Simulation summary

DFT (PBEsol) run on zinc-blende AlP (space group F-43m) (remark: without LO-TO splitting) finished: maximum zone-center phonon frequency (no LO-TO splitting) = 434 cm-1; vs experiment: zone-centre TO phonon = 439 cm⁻¹ (sphalerite, 298 K)
LAK run on zinc-blende CdTe (space group F-43m), -2% biaxial strain in the (001) plane (remark: without LO-TO splitting) finished: maximum zone-center phonon frequency (no LO-TO splitting) = 131 cm-1; vs experiment: unstrained CdTe (F-43m): highest zone-centre phonon = 141 cm⁻¹ (Raman scattering)
PET-OMAD-S (machine-learned potential) run on InAs (remark: without LO-TO splitting) finished: maximum zone-center phonon frequency (no LO-TO splitting) = 209 cm-1; vs experiment: highest zone-centre phonon = 217.4 cm⁻¹ (zincblende, 300 K, polarized micro-Raman)
PET-OMAD-S (machine-learned potential) run on Zn3NSb (space group Pm-3m) (remark: without LO-TO splitting) finished: maximum zone-center phonon frequency (no LO-TO splitting) = 345 cm-1
DFT (PBEsol) run on cubic ReO3, pressure: 15 GPa (remark: without LO-TO splitting) finished: maximum zone-center phonon frequency (no LO-TO splitting) = 825 cm-1
DFT (PBEsol) run on SbAl (space group I4_1/amd) (remark: without LO-TO splitting) finished: maximum zone-center phonon frequency (no LO-TO splitting) = 201 cm-1; vs experiment: SbAl (F-43m): highest zone-centre phonon = 319 cm⁻¹ (infrared reststrahlen reflectivity)
EAM (force field) run on Ta2CuAl5 (space group P4/mmm) (remark: without LO-TO splitting) finished: maximum zone-center phonon frequency (no LO-TO splitting) = 311 cm-1
DFT (PBEsol) run on TaMo2 (space group P-3m1) (remark: without LO-TO splitting) finished: maximum zone-center phonon frequency (no LO-TO splitting) = 232 cm-1
PET-MAD-S 1.6 (machine-learned potential) run on L11 PtCu (space group R-3m), (0001) plane strained biaxially by +2% (remark: without LO-TO splitting) finished: maximum zone-center phonon frequency (no LO-TO splitting) = 248 cm-1
PET-OMat-S (machine-learned potential) run on LiGa2Sn (space group Fm-3m), using the LiAg2Sn cell parameters (remark: without LO-TO splitting) finished: maximum zone-center phonon frequency (no LO-TO splitting) = 212 cm-1
PET-OMAD-S (machine-learned potential) run on InAl2P2As (space group I-4m2) (remark: without LO-TO splitting) finished: maximum zone-center phonon frequency (no LO-TO splitting) = 413 cm-1
DFT (PBEsol) run on zinc-blende BeSe (space group F-43m) (remark: without LO-TO splitting) finished: maximum zone-center phonon frequency (no LO-TO splitting) = 510 cm-1; vs experiment: BeSe (F-43m): highest zone-centre phonon = 501 cm⁻¹ (film, Raman scattering)